DFT results

formula	space group	system	functional	remark	result	measured
RuRh4	I4/m	-	PBEsol	-	volume per atom 13.5 Å³ per atom	-
In8N3As5	I-4m2	Te substituting for As (site 2 of 2), 1 in 10	r2SCAN+SOC	doubtful: it includes the strain energy of another functional's geometry	substitution energy E_sub -0.04 eV	-
ordered Hf₀.₈Zr₀.₂S₂	P3̄m1, No. 164	neutral Zr interstitial (Zrᵢ), 60-atom supercell, referenced to the pure elements	HSE06+D3(BJ)	doubtful: it includes the strain energy of another functional's geometry	formation energy E_f -1.52 eV	-
Cs1 I3 V1	P6₃/mmc, No. 194	neutral vanadium interstitial, cell size N_atoms = 30	MGGAC	not the ground state	total spin moment ms of the cell 16.94 μB; largest local magnetic moment (spin contribution) 2.705 μB	-
Ba1 Bi2 Zn2	I4/mmm, No. 139	neutral vacant Ba site (Va(Ba)), 25-atom supercell, referenced to the pure elements	r2SCAN	-	formation energy E_f 3.25 eV	-
Al1 Pd1 Pt1	Pnma, No. 62	substitutional Si impurity at the Al site (Si(Al)), 1 of 8 replaced	r2SCAN+SOC	doubtful: it includes the strain energy of another functional's geometry	substitution energy E_sub 0.78 eV	-
ordered Mg₀.₂₅Zn₀.₇₅S₀.₂₅Te₀.₇₅	Amm2, No. 38	substitutional P impurity at the S site (P(S)), 1 of 4 replaced	PBEsol	-	computed largest eigenvalue gap in the neighborhood of the Fermi level 0.612 eV; computed E_LUMO − E_HOMO 0.000 eV	-
lutetium pyrosilicate	P4₁2₁2, No. 92	-	PBEsol+D3	-	computed largest eigenvalue gap in the neighborhood of the Fermi level 5.010 eV; computed E_LUMO − E_HOMO 5.010 eV	Lu2Si2O7 (C2/m): optical gap 7.15 eV (10 K, exciton peak in synchrotron VUV luminescence excitation)
copper metasilicate	Pmma, No. 51	-	M05	not the ground state; doubtful	computed largest eigenvalue gap in the neighborhood of the Fermi level 4.191 eV	CuSiO3 (dehydrated dioptase, R-3): band gap 3.52 eV (powder, 300 K, UV-VIS reflectance)
Co1 La1 Sb2	P4/nmm, No. 129	(101) surface, 11.9 Å slab	r2SCAN	-	surface energy 0.79 J/m²	-
Cr1 Mn4 O8	C2/m, No. 12	substitutional Ni impurity at the Mn site (Ni(Mn)) (site 2 of 3), 1 of 8 replaced	r2SCAN+rVV10	not the ground state	density of electronic states g(E) within roughly 0.4 eV on either side of the Fermi level 0.138 states/eV per atom; degree of spin polarisation around EF 20.51 %; total spin moment ms of the cell 33 μB; largest local magnetic moment (spin contribution) 4.121 μB	-
Cu2 La5 Ni5	C2/m, No. 12	substitutional Ca impurity at the La site (Ca(La)) (11-fold site), 1 of 15 replaced	WC	-	density of electronic states g(E) within roughly 0.4 eV on either side of the Fermi level 0.699 states/eV per atom	-
Ga1 Ir2 Mn1	Fm3̄m, No. 225	substitutional Cu impurity at the Mn site (Cu(Mn)), 1 of 8 replaced	BEEF-vdW	doubtful: it includes the strain energy of another functional's geometry	substitution energy E_sub 0.95 eV	-
PdAl	P213	-	MS-B86bl	-	density of electronic states g(E) within roughly 0.4 eV on either side of the Fermi level 0.280 states/eV per atom	-
indium arsenate	I4₁/amd, No. 141	-	r2SCAN+rVV10	doubtful: it includes the strain energy of another functional's geometry	ΔHf -1.64 eV per atom	InAsO4 (phase not stated): formation enthalpy -233.8 kcal/mol (298 K)
Al1 Ga5 N6	Pm, No. 6	neutral interstitial O (Oᵢ), cell size N_atoms = 24	r2SCAN	-	maximum host-atom displacement Δr_max 0.612 Å	-